YGaN<sub>2</sub> (P3m1), -3% biaxial strain in the (0001) plane, other dimensions held by GGA-PBE → directional harmonic mean hole mass ⟨1/m<sub>h</sub>*⟩⁻¹ 2.357 mₑ, strain energy per atom 23.74 meV/atom, average in-plane stress (σ<sub>xx</sub> + σ<sub>yy</sub>)/2 (tensile > 0) -8.761 GPa
AlBAs<sub>2</sub> (P-4m2) by WC → directional harmonic mean hole mass ⟨1/m<sub>h</sub>*⟩⁻¹ 0.217 mₑ
O3-NaCoO<sub>2</sub> (R-3m), +0.5% biaxial strain in the (0001) plane by mBJ (remark: doubtful) → directional harmonic mean hole mass ⟨1/m<sub>h</sub>*⟩⁻¹ 3.640 mₑ
K<sub>2</sub>Sb<sub>2</sub>Al<sub>2</sub>O<sub>7</sub> (P-3m1) by rev-vdW-DF2 (remark: doubtful) → directional harmonic mean hole mass ⟨1/m<sub>h</sub>*⟩⁻¹ 1.859 mₑ
zinc-blende GaP by GGA-PBEsol → directional harmonic mean hole mass ⟨1/m<sub>h</sub>*⟩⁻¹ 0.207 mₑ, G<sub>H</sub> 53.06 GPa, aggregate Young's modulus Y (VRH) 131.9 GPa, single-crystal elastic constant C11 134.9 GPa, single-crystal elastic constant C12 60.72 GPa; vs expt.: hole mass 0.5 m_e (zincblende, 300 K), shear modulus 56.5 GPa, Young's modulus 140 GPa, C11 140.5 GPa (zinc blende, 300 K), C12 62 GPa
wurtzite ZnO (P63mc), +0.75% biaxial strain in the (0001) plane by r2SCAN meta-GGA → directional harmonic mean hole mass ⟨1/m<sub>h</sub>*⟩⁻¹ 0.565 mₑ, strain energy per atom 0.926 meV/atom, average in-plane stress (σ<sub>xx</sub> + σ<sub>yy</sub>)/2 (tensile > 0) 1.690 GPa; vs expt.: unstrained ZnO (wurtzite, P63mc): hole mass 0.59 m_e
LuVS4 (I41/amd) by GGA-PBE → directional harmonic mean hole mass ⟨1/m<sub>h</sub>*⟩⁻¹ 1.154 mₑ
Zn<sub>2</sub>STe (R3m), -1.5% uniaxial strain along [0001], other dimensions held by PBE+U → directional harmonic mean hole mass ⟨1/m<sub>h</sub>*⟩⁻¹ 0.245 mₑ, strain energy per atom 1.899 meV/atom, applied uniaxial stress (σ > 0 for tension) -1.613 GPa
NaCl-type AgCl, at 2 GPa by DFT-LDA → directional harmonic mean hole mass ⟨1/m<sub>h</sub>*⟩⁻¹ 0.557 mₑ, G<sub>H</sub> 8.70 GPa, aggregate Young's modulus Y (VRH) 25.19 GPa, single-crystal elastic constant C11 116.9 GPa, single-crystal elastic constant C12 61.35 GPa; vs expt.: AgCl (Fm-3m) at ambient pressure: C12 36.2 GPa (single crystal, 293 K, ultrasonic); AgCl (face centered cubic, Fm-3m) at ambient pressure: Young's modulus 19.98 GPa; AgCl (rock salt, Fm-3m) at ambient pressure: shear modulus 7.94 GPa (295 K, Hill average of single-crystal elastic constants, ultrasonic pulse); AgCl (rock-salt, Fm-3m) at ambient pressure: C11 59.2 GPa (single crystal, 300 K)
hexagonal Li<sub>3</sub>Sb (P6<sub>3</sub>/mmc) by GGA-PBE → directional harmonic mean hole mass ⟨1/m<sub>h</sub>*⟩⁻¹ 0.431 mₑ
BN (F-43m), at 6 GPa by PBE+D3 → directional harmonic mean hole mass ⟨1/m<sub>h</sub>*⟩⁻¹ 0.522 mₑ
cubic ZnIn2S4 (Fd-3m) by GGA-PBEsol → directional harmonic mean hole mass ⟨1/m<sub>h</sub>*⟩⁻¹ 0.919 mₑ
Ba<sub>3</sub>MgS<sub>4</sub> (Pm-3m) by r2SCAN meta-GGA → directional harmonic mean hole mass ⟨1/m<sub>h</sub>*⟩⁻¹ 0.553 mₑ
Cu4I3Br (P-43m) by GFN1-xTB (tight binding) → directional harmonic mean hole mass ⟨1/m<sub>h</sub>*⟩⁻¹ 1.045 mₑ, G<sub>H</sub> 16.61 GPa, aggregate Young's modulus Y (VRH) 45.12 GPa, maximum zone-centre vibrational frequency of the computational cell 186.0 cm-1, CuBr–CuI mixing energy (F-43m endmembers as reference) 4.467 meV/atom, Poisson's ratio (Hill) 0.358
Nowotny–Juza LiZnP, at 8 GPa by GGA-PBEsol → directional harmonic mean hole mass ⟨1/m<sub>h</sub>*⟩⁻¹ 0.227 mₑ
MgZn<sub>2</sub>Se<sub>3</sub> (I-4m2) by PBE+D4 → directional harmonic mean hole mass ⟨1/m<sub>h</sub>*⟩⁻¹ 0.301 mₑ
GaInN<sub>2</sub> (I-42d) by rev-vdW-DF2 (remark: doubtful: the gap is so narrow that the bands may be inverted) → directional harmonic mean hole mass ⟨1/m<sub>h</sub>*⟩⁻¹ 0.089 mₑ
GaBP<sub>2</sub> (P3m1) by DFT-LDA (remark: doubtful: the gap is so narrow that the bands may be inverted) → directional harmonic mean hole mass ⟨1/m<sub>h</sub>*⟩⁻¹ 0.313 mₑ
AlB<sub>2</sub>N<sub>2</sub>P (I-4m2) by rSCAN → directional harmonic mean hole mass ⟨1/m<sub>h</sub>*⟩⁻¹ 0.392 mₑ
zinc-blende ZnS (F-43m), -1.5% biaxial strain in the (001) plane by TPSS → directional harmonic mean hole mass ⟨1/m<sub>h</sub>*⟩⁻¹ 0.393 mₑ, strain energy per atom 4.340 meV/atom, average in-plane stress (σ<sub>xx</sub> + σ<sub>yy</sub>)/2 (tensile > 0) -1.341 GPa; vs expt.: unstrained ZnS (zincblende, F-43m): hole mass 0.59 m_e (300 K)
CaF2 (Fm-3m), -3% biaxial strain in the (001) plane, other dimensions held by DFT-LDA → directional harmonic mean hole mass ⟨1/m<sub>h</sub>*⟩⁻¹ 1.632 mₑ
MgZnO<sub>2</sub> (P4/mmm) by GGA-PBE → directional harmonic mean hole mass ⟨1/m<sub>h</sub>*⟩⁻¹ 0.762 mₑ
RbN<sub>3</sub> (P4/mmm), at 8 GPa by r2SCAN meta-GGA (remark: doubtful) → directional harmonic mean hole mass ⟨1/m<sub>h</sub>*⟩⁻¹ 1.664 mₑ
SrMg<sub>2</sub>N<sub>2</sub> (P-3m1), +0.8% biaxial strain in the (0001) plane by DFT-LDA → directional harmonic mean hole mass ⟨1/m<sub>h</sub>*⟩⁻¹ 0.435 mₑ, strain energy per atom 1.228 meV/atom, average in-plane stress (σ<sub>xx</sub> + σ<sub>yy</sub>)/2 (tensile > 0) 1.836 GPa